Calculations on cubic cadmium(II) sulfide in F-43m, cubic (-3.6% biaxial strain in the (001) plane) with revTPSS yield a mean atomic volume of 25.2 Å³/atom. In the lab, unstrained CdS (F-43m) shows a volume of 24.81 Å³/atom (diffraction).
With PBEsol, we obtain for C54 titanium disilicide in Fddd, orthorhombic (-2% biaxial strain in the (001) plane) a room-temperature resistivity of 9.7 uOhm cm. Measurements on unstrained TiSi2 (Fddd) find a resistivity of 15 μΩ cm (bulk).
Calculations on IrNb in P4/mmm, tetragonal with LAK yield a mean atomic volume of 16.5 Å³/atom. As measured, IrNb (P4/mmm) has a volume of 15.66 Å³/atom (diffraction).
Calculations on InB3P4 in P-4m2, tetragonal with PET-OMat-S (machine-learned potential) yield a G_VRH of 67.03 GPa, a Young's modulus (Voigt–Reuss–Hill average) of 168.7 GPa, a second-order elastic constant C11 of 205.7 GPa, a second-order elastic constant C12 of 47.43 GPa, a second-order elastic constant C13 of 84.68 GPa and a second-order elastic constant C33 of 206.7 GPa.
With r2SCAN, we obtain for TeS3 in R-3c, rhombohedral a density of 4.302 g/cc, an avg. NN distance r_NN of 2.655 angstrom, a lattice parameter a of 6.704 angstrom and an average distance from the S site to its 2 nearest neighbors of 2.655 angstrom.
Calculations on TiLiO2 in I4_1/amd, tetragonal (on the lattice of LiInO2) with PBE yield a DOS within ~0.2 eV of E_F of 0.586 states/eV per atom, a spin polarization around the Fermi energy of 96.98 % and a largest atomic spin magnetic moment of 0.779 μB.
Calculations on AlBaGeH in P3m1, trigonal (+2% biaxial strain in the (0001) plane) with BLYP yield a directionally averaged hole effective mass (harmonic mean) of 0.205 mₑ, a strain energy of 6.145 meV per atom and a half-trace of the in-plane stress tensor (compression negative) of 2.036 GPa.
Calculations on GaAlSb2 in R-3m with r2SCAN yield a DOS within ~0.2 eV of E_F of 0.528 states/eV per atom and a Fermi-surface average of v_F of 8.920 10⁵ m/s.